DFT results

Formula; Symmetry; System; Theory; Remark; Result; lab value
BaSrIn4O8; P-31m; -; DFT (PBEsol); doubtful; "relative permittivity εr (electronic contribution, averaged over directions) 4.245; mean long-wavelength refractive index 2.060"; -
ZnBiInS4; Imma, orthorhombic; -; DFT (PBEsol); doubtful; "relative permittivity εr (electronic contribution, averaged over directions) 9.328; mean κ_lat (T = 300 K) 2.604 W/m·K; Tr(κL)/3 at room temperature with zero isotopic mass variance 2.608 W/m·K; mean long-wavelength refractive index 3.054"; -
BaMgTeSe; Pm, monoclinic; -; r²SCAN+D4; -; "relative permittivity εr (electronic contribution, averaged over directions) 6.051; mean long-wavelength refractive index 2.460"; -
Li2TiTeO6; R3, rhombohedral; -; AM05+U; -; "relative permittivity εr (electronic contribution, averaged over directions) 4.047; mean long-wavelength refractive index 2.012; ne − no -0.342"; -
cubic aluminum antimonide; -; -; DFT (PBEsol); -; "relative permittivity εr (electronic contribution, averaged over directions) 12.01; mean long-wavelength refractive index 3.465; ne − no 0.000"; electronic permittivity 10.24, refractive index 3.4 (approximate)
β-silver aluminate; -; +1.2% shear deformation between [001] and [010]; DFT (PBEsol); doubtful; "relative permittivity εr (electronic contribution, averaged over directions) 4.507; mean long-wavelength refractive index 2.123"; -
ordered CsBr0.75I0.25; Cmmm, orthorhombic; -; r2SCAN meta-GGA; -; "relative permittivity εr (electronic contribution, averaged over directions) 2.495; mean long-wavelength refractive index 1.580"; -
K4InI4Br; Cm, monoclinic; -; DFT (PBEsol); -; "relative permittivity εr (electronic contribution, averaged over directions) 3.604; mean long-wavelength refractive index 1.898"; -
NaIn2GaI4; P2/m, monoclinic; under uniaxial strain of -0.75% in the [001] direction; DFT (PBEsol); doubtful; "relative permittivity εr (electronic contribution, averaged over directions) 7.272; mean long-wavelength refractive index 2.697"; -
ordered Ga0.4Al0.6As; R3m, rhombohedral; -; DFT (PBEsol); doubtful; "relative permittivity εr (electronic contribution, averaged over directions) 11.08; mean κ_lat (T = 300 K) 31.96 W/m·K; κL (⊥ c, 300 K) 36.54 W/m·K; lattice thermal conductivity in the c direction at room temperature 22.82 W/m·K; Tr(κL)/3 at room temperature with zero isotopic mass variance 32.25 W/m·K; mean long-wavelength refractive index 3.329"; -
CaMg2PAs; Cm, monoclinic; -; DFT (PBEsol); -; "relative permittivity εr (electronic contribution, averaged over directions) 8.659; mean long-wavelength refractive index 2.943"; -
HfZr2SiC4; P3m1, trigonal; -0.75% (11-20) biaxial strain; r2SCAN meta-GGA; doubtful; "relative permittivity εr (electronic contribution, averaged over directions) 12.48; mean long-wavelength refractive index 3.533"; -